First-principles data

According to OFR2, VPdAu [Pmmm] (-1% uniaxial strain along [001]) has an electronic density of states near the Fermi level (within about 0.2 eV) of 0.735 states/eV per atom.

As measured, UAs (Fm-3m) has an ordered moment of 2.2 μB (for U). According to DFT-PBEsol, hexagonal uranium arsenide [No. 194] (input structure: wurtzite (B4)) has an electronic density of states near the Fermi level (within about 0.2 eV) of 3.144 states/eV per atom, a Fermi velocity averaged over the Fermi surface of 0.716 10⁵ m/s, an electron spin polarization in an energy window around E_F of 89.20 %, a maximum site-projected spin moment of 2.204 Bohr magnetons and an E − E(Pm-3m) of 448.1 meV/atom.

According to LDA (VWN), orthorhombic WV2C [No. 63] (+3% strain applied along the [100] axis) has an electronic density of states near the Fermi level (within about 0.2 eV) of 0.499 states/eV per atom.

According to DFT-HSE06, tetragonal Cd4SSe2Te [No. 123] (1.5 GPa) has an electronic density of states near the Fermi level (within about 0.2 eV) of 0.058 states/eV per atom.

At the DFT (LDA) level, 211 MAX phase Ta2AlC shows an electronic density of states near the Fermi level (within about 0.2 eV) of 0.341 states/eV per atom.

According to DFT-PBEsol, orthorhombic ZrCoNiZn [No. 22] (biaxial ε_∥ = +3%, (110) plane) (remark: doubtful: it relaxed to a cell whose proportions differ from the given one's by over 8%) has an electronic density of states near the Fermi level (within about 0.2 eV) of 0.653 states/eV per atom, a Fermi velocity averaged over the Fermi surface of 3.599 10⁵ m/s, an energy difference ΔE with respect to the unstrained lattice of 8.826 meV/atom and a mean in-plane stress σ_∥ (positive = tensile) of 4.912 GPa.

According to DFT-r2SCAN, Mo2Ni [I4/mcm] (+1.6% biaxial strain in the (001) plane, other dimensions held) has an electronic density of states near the Fermi level (within about 0.2 eV) of 1.016 states/eV per atom, an energy difference ΔE with respect to the unstrained lattice of 12.57 meV/atom and a mean in-plane stress σ_∥ (positive = tensile) of 9.072 GPa.

According to r2SCAN-L, TiVGe [I4/mmm] (+6.75% shear strain between [100] and [001]) has an electronic density of states near the Fermi level (within about 0.2 eV) of 0.586 states/eV per atom.

At the PBEsol+SOC level, RuIr3 [Pm-3m] (on the lattice of ZrIr3) shows an electronic density of states near the Fermi level (within about 0.2 eV) of 1.117 states/eV per atom.

At the r2SCAN+rVV10 level, LaScPtNiZn4 [Amm2] shows an electronic density of states near the Fermi level (within about 0.2 eV) of 0.455 states/eV per atom.

At the WC level, TaAu2 [Cmmm] (on the lattice of TaRh2) shows an electronic density of states near the Fermi level (within about 0.2 eV) of 0.854 states/eV per atom.

According to DFT-r2SCAN, trigonal Ti2CrRuN4 [No. 156] has an electronic density of states near the Fermi level (within about 0.2 eV) of 0.615 states/eV per atom.

According to DFT-HSE06, monoclinic Pt3Cu7 [No. 8] has an electronic density of states near the Fermi level (within about 0.2 eV) of 0.290 states/eV per atom.

According to DFT-r2SCAN, orthorhombic NiPdSi2 [No. 26] (remark: doubtful: the average over energy may be far from the value at the Fermi level itself, and can even change the other way) has an electronic density of states near the Fermi level (within about 0.2 eV) of 0.235 states/eV per atom.

At the DFT-r2SCAN level, tetragonal BaYFe4P4 [No. 123] (3 GPa) shows an electronic density of states near the Fermi level (within about 0.2 eV) of 0.547 states/eV per atom, a modulus of rigidity (Hill average) of 91.08 GPa, a VRH Young's modulus of 222.2 GPa, a single-crystal elastic constant C11 of 305.2 GPa, a single-crystal elastic constant C12 of 87.45 GPa and a single-crystal elastic constant C13 of 77.35 GPa.

According to DFT-PBEsol, rhombohedral HgSnSTe [No. 160] has an electronic density of states near the Fermi level (within about 0.2 eV) of 0.261 states/eV per atom.